HSE run on CdSbP in C2, no. 5, +0.5% uniaxial strain along [100] finished: mean atomic volume = 27.0 A^3/atom
SevenNet-0 (machine-learned potential) run on ScZnAg2 in P4mm finished: mean atomic volume = 18.3 A^3/atom
r²SCAN run on ordered NaIn2I1.5Cl1.5 in C2, no. 5 finished: mean atomic volume = 32.8 A^3/atom
vdW-DF3-opt1 run on 1T-titanium diselenide, +1.2% uniaxial strain along [1-100] finished: mean atomic volume = 21.2 A^3/atom [experiment: unstrained TiSe2 (P-3m1): volume = 21.80 Å³/atom (diffraction)]
PET-MAD-S 1.6+D3(BJ) (machine-learned potential) run on MoSrSe4 in I41/a, no. 88 finished: mean atomic volume = 28.7 A^3/atom
AM05 run on scandium monogermanide in P21/m, no. 11 finished: mean atomic volume = 18.7 A^3/atom
PET-OMat-S (machine-learned potential) run on beta-strontium disilicide in I41/amd, no. 141 finished: mean atomic volume = 23.0 A^3/atom [experiment: volume = 22.63 Å³/atom (diffraction)]
DFT-LDA run on hexagonal tungsten disilicide in P6222, no. 180 finished: mean atomic volume = 13.1 A^3/atom [experiment: WSi2 (I4/mmm): volume = 13.48 Å³/atom (diffraction)]
DFT-LDA run on Sc6Sb2PS3 in C2/m, no. 12 finished: mean atomic volume = 19.0 A^3/atom
AM05 run on ZnTi4 in I4/mmm, no. 139, +2.4% biaxial strain in the (100) plane finished: mean atomic volume = 16.4 A^3/atom
HISS run on ordered In0.2Ga0.8As0.4Sb0.6 in Imm2, no. 44, +1% biaxial strain in the (001) plane finished: mean atomic volume = 27.3 A^3/atom
DFT-LDA run on Sc4PAsBi2 in P2/m finished: mean atomic volume = 21.6 A^3/atom
HSE run on WMoGa in I4mm finished: mean atomic volume = 15.3 A^3/atom
r²SCAN run on MgZnCdSe2Te in P1 finished: mean atomic volume = 27.9 A^3/atom
rigid-ion Morse (force field) run on SiGeO4 in Pnc2 finished: mean atomic volume = 9.1 A^3/atom
DFT-LDA run on SnPb5S5Se in P3m1, no. 156, +1.2% biaxial strain in the (0001) plane finished: mean atomic volume = 25.8 A^3/atom
rev-vdW-DF2 run on HgAg2GeTe4 in I-42m, no. 121 finished: mean atomic volume = 33.7 A^3/atom
HSE run on Hg3Zn2Te5 in I-4m2, -2.4% uniaxial strain along [001] finished: mean atomic volume = 32.5 A^3/atom
r²SCAN run on Zn5In in P4/mmm, no. 123 finished: mean atomic volume = 16.3 A^3/atom
PET-MAD-S 1.6 (machine-learned potential) run on GaAl3N4 in P3m1, +1.2% uniaxial strain along [0001] finished: mean atomic volume = 10.7 A^3/atom
PET-OMAD-S (machine-learned potential) run on CuIrTi in Cmcm, no. 63 finished: mean atomic volume = 14.2 A^3/atom
GGA-PBEsol run on SnSrF6 in R-3, no. 148 finished: mean atomic volume = 13.2 A^3/atom
AM05 run on WC-type ruthenium monoboride finished: mean atomic volume = 9.9 A^3/atom
DFT-LDA run on ordered In0.6Ga0.2Al0.2As in Cm, no. 8 finished: mean atomic volume = 25.3 A^3/atom
DFT-LDA run on Sn7Ge3PbSi in P3m1, at 1.5 GPa finished: mean atomic volume = 28.4 A^3/atom
r²SCAN run on AlCoIrTi in F-43m, no. 216, at 16 GPa finished: mean atomic volume = 12.6 A^3/atom
DFT-LDA run on ZrSeTe in P-3m1, no. 164 finished: mean atomic volume = 25.5 A^3/atom
DFT-LDA run on V2MgS4O2 in Cm, no. 8 finished: mean atomic volume = 17.6 A^3/atom
N12 run on AlCo2La2Si in P4mm, no. 99 finished: mean atomic volume = 19.8 A^3/atom
PET-MAD-S 1.6 (machine-learned potential) run on α-tin finished: mean atomic volume = 35.6 A^3/atom [experiment: volume = 34.19 Å³/atom (diffraction)]
PET-MAD-S 1.6 (machine-learned potential) run on AlIn3N3As in Pm, no. 6 finished: mean atomic volume = 17.5 A^3/atom
HSE run on Mg2CdZn2S5 in R3m finished: mean atomic volume = 22.1 A^3/atom